Compound  Symmetry  System  lab value  Method  Remark  Result
Mg2Zr3O8  P63mc  neutral Mg-on-Zr antisite, 26-atom cell, from the pure elements  -  PBE  -  E$_{f}$ 6.8 eV
ε-elemental iron  -  (10-10) surface, 8.5 Å slab  Fe (Im-3m): mean surface energy = 1.95 J/m²  EAM (force field)  doubtful: this method may have relaxed the cell to another structure than the given one  E$_{surf}$ 1.1 J/m2
Co6Pd  C2/m  -  -  PET-OMat-S (machine-learned potential)  -  G$_{H}$ 83.34 GPa; isotropic Young's modulus in the Voigt–Reuss–Hill (VRH) scheme 215.0 GPa
Al$_{3}$GaIn$_{2}$As$_{6}$  No. 12  (100) surface, 13.6 Å slab  -  LDA  -  density of states within about 0.2 eV of the Fermi energy 0.304 states/eV per atom
Au (gold)  No. 139  $\mathrm{Li_{Au}}$ center, (001)-oriented, in-plane biaxial strain of +1.6%, 1 of 27 sites doped  -  PBEsol  doubtful: the k-mesh, or the interpolation on it, may be too coarse  density of states within about 0.4 eV of the Fermi energy 0.266 states/eV per atom
Pt (platinum)  -  (111) surface slab, ca. 9 Å thick, outermost platinum exchanged for iridium  -  PBE  -  mean NN distance 2.727 angstrom; thickness t measured between outermost atomic centres 6.657 angstrom; first-neighbor distance from a substitutional site to the film's host atoms 2.727 angstrom
rutile TiO2  P42/mnm  (100) surface, 4.6 Å film  TiO2 (P42/mnm): ionisation energy = 8.2 eV ((110) face)  PBEsol  -  ionization energy 8.0 eV
SiO2  I41/amd  (100) surface, 7.0 Å film  SiO2 (amorphous): ionisation energy = 9.4 eV  LDA  -  ionization energy 7.4 eV